DFT results

Q: What does PBE give for WSiC2 (space group No. 156)?
A: The volume per atom is 12 Å3/atom.

Task: estimate the PET-OMat-S+D3(BJ) (machine-learned potential) result for Ti2Cd2P3Cl3 (space group No. 12) (pressurized to 6 GPa).
Answer: volume per atom 18 Å3/atom

Task: estimate the PBE result for TiZrN (space group No. 31).
Answer: volume per atom 14 Å3/atom

Q: What does PET-OMAD-S (machine-learned potential) give for TiCoCuO4 (space group No. 74) (-0.5% (001) biaxial strain)?
A: The volume per atom is 10 Å3/atom.

Q: What does r²SCAN give for rock-salt ScS (space group Fm-3m)?
A: The volume per atom is 18 Å3/atom.
In experiments on ScS (Fm-3m), the volume is 17.23 Å³/atom (diffraction).

Task: estimate the MACE-MPA-0 (machine-learned potential) result for monoclinic AlNbO4 (space group C2/m).
Answer: volume per atom 12 Å3/atom

Q: What does PBEsol give for Zr3GeO8 (space group No. 121) (+2.4% (001) biaxial strain)?
A: The volume per atom is 11 Å3/atom.
Experiment gives unstrained Zr3GeO8 (I-42m) a volume of 10.91 Å³/atom (diffraction).

Q: What does PET-OMat-S (machine-learned potential) give for AlScLa2O6 (space group No. 123)?
A: The volume per atom is 12 Å3/atom.

Task: estimate the revPBE result for GeSi2O6 (space group No. 21).
Answer: volume per atom 15 Å3/atom

Q: What does PBE give for ZnHgSSe (space group No. 160) (+2% (0001) biaxial strain)?
A: The volume per atom is 26 Å3/atom.

Q: What does PBE give for FeO (space group No. 225) (input structure in space group R-3m)?
A: The volume per atom is 10 Å3/atom.
As measured, FeO (Fm-3m) has a volume of 10.12 Å³/atom (298 K, diffraction).

Task: estimate the PET-MAD-S 1.6 (machine-learned potential) result for MoWN (space group No. 109).
Answer: volume per atom 12 Å3/atom

Task: estimate the PBE result for cubic perovskite MgKF3.
Answer: volume per atom 13 Å3/atom
In experiments on it, the volume is 12.67 Å³/atom (diffraction).

Q: What does PBEsol give for BaAl2 (space group P4/nmm)?
A: The volume per atom is 28 Å3/atom.

Q: What does PBE give for B1 AlN (+2% (111) biaxial strain)?
A: The volume per atom is 9 Å3/atom.
In the lab, unstrained AlN (P63mc) shows a volume of 10.43 Å³/atom (diffraction).

Task: estimate the PBE result for HfO2 (space group P42/nmc) (at 7.5 GPa).
Answer: volume per atom 11 Å3/atom
In experiments on HfO2 (P21/c) at ambient pressure, the volume is 11.53 Å³/atom (diffraction).